Simulation summary

1. NiZn5O6 in P3m1, (0001)-plane biaxial strain: +2%: GGA-PBEsol a 3.290 Å, lattice parameter c 15.22 Å, density ρ 5.605 g cm⁻³, average nearest-neighbor distance 1.973 Å, shortest bond length from Zn to its first coordination sphere 1.980 Å, maximum first-shell bond length around zinc 2.005 Å
2. Sc3InN4 in R-3m: WC calculated minimum direct band gap 1.621 eV
3. AlB3N3P in Cm, under uniaxial strain of -1.5% in the [001] direction: LDA average DOS within approximately ±0.4 eV of the Fermi level 0.113 states/eV per atom, total energy per atom referenced to zero strain 2.173 meV per atom, uniaxial stress (tension positive) -4.915 GPa
4. Hf3Mo3C2N4 in P-3m1, external pressure of 5 GPa: r²SCAN calculated bandgap 0.00 eV
5. ScGa2N3 in Imm2: r²SCAN softest optical mode frequency at q = 0 (negative if unstable) 170.3 cm^-1, direction-averaged optical dielectric constant 5.882, long-wavelength index of refraction (isotropic average) 2.425
6. GaSc3O6 in R3: GGA-PBEsol (remark: doubtful) hole effective mass (harmonic mean over directions) 1.553 m₀
7. Mn3NiZn4 in Cmmm: LDA average DOS within approximately ±0.2 eV of the Fermi level 0.752 states/eV per atom, degree of spin polarisation around EF -40.71 %, maximum site-projected spin moment 2.708 μB
8. Ge4S2SeTe in Pm: rev-vdW-DF2 (remark: doubtful) average electron effective mass 0.28 m₀
9. perovskite strontium cobaltite: GGA-PBE volume 11.3 A^3/atom; vs experiment: volume 11.23 Å³/atom (diffraction)
10. NbMo3Te8 in P-6m2: rev-vdW-DF2 density ρ 7.566 g cm⁻³, average nearest-neighbor distance 2.750 Å, a 3.567 Å, lattice parameter c 27.91 Å, average distance from the Te site to its 3 nearest neighbors 2.750 Å
11. Cs2MnTe2 in Ibam, -4.5% uniaxial strain along [010]: MACE-MPA-0 (machine-learned potential) volume 43.7 A^3/atom; vs experiment: unstrained Cs2MnTe2 (Ibam): volume 43.20 Å³/atom (diffraction)
12. HgZn7Te8 in Pm, (010)-plane biaxial strain: -1.5%: r²SCAN volume 28.8 A^3/atom